{"formula": "hcp Fe", "sg": "P63/mmc", "case": "+0.5% biaxial strain in the (0001) plane", "xc": "optB88-vdW", "remark": "without LO-TO splitting", "maximum zone-center phonon frequency (no LO-TO splitting) [cm-1]": 397}
{"formula": "C₂HfN₂Ta₃", "sg": "P3m1, trigonal", "xc": "SevenNet-l3i5 (machine-learned potential)", "Voigt–Reuss–Hill shear modulus [GPa]": 94.06, "Hill-averaged Young's modulus [GPa]": 252.9, "c11 [GPa]": 394.4, "c12 [GPa]": 171.1, "c13 [GPa]": 208.0, "c33 [GPa]": 498.7}
{"formula": "BaNb₂O₆Sr", "sg": "Fm3̄m, cubic", "xc": "DFT (PBEsol)", "length of lattice vector a [Å]": 8.100, "ρ [g/cm^3]": 6.334, "mean distance to the closest neighbouring atom [Å]": 2.193}
{"formula": "Al2WMo", "sg": "C2/m", "case": "-2% biaxial strain in the (001) plane", "xc": "DFT (PBE)", "DOS within ~0.2 eV of E_F [states/eV per atom]": 0.543, "⟨v_F⟩ [10⁵ m/s]": 6.543}
{"formula": "Pt2Mo-type MoNi₂", "sg": "Immm, orthorhombic", "xc": "DFT (PBE)", "DOS within ~0.2 eV of E_F [states/eV per atom]": 0.707, "⟨v_F⟩ [10⁵ m/s]": 3.859}
{"formula": "S₂Se₃Sn₅", "sg": "R3̄m, rhombohedral", "case": "uniaxial strain ε = -3% along [100]", "xc": "PW91", "calculated band gap [eV]": 0.00}
{"formula": "L12 Pt₃Ti", "case": "-1.2% biaxial strain parallel to (001)", "xc": "MACE-MPA-0 (machine-learned potential)", "cell volume per atom [Å³/atom]": 15.1, "measured": "unstrained Pt3Ti (Pm-3m): volume 14.80 Å³/atom (diffraction)"}
{"formula": "Ag₂Cu₃NiSn₂", "sg": "Pm, monoclinic", "case": "-1.5% biaxial strain parallel to (100)", "xc": "DFT (PBE)", "length of lattice vector a [Å]": 4.969, "b lattice parameter [Å]": 4.399, "cell length c [Å]": 5.794, "ρ [g/cm^3]": 9.211, "mean distance to the closest neighbouring atom [Å]": 2.690, "minimum first-shell coordination distance d_min of Sn [Å]": 2.674}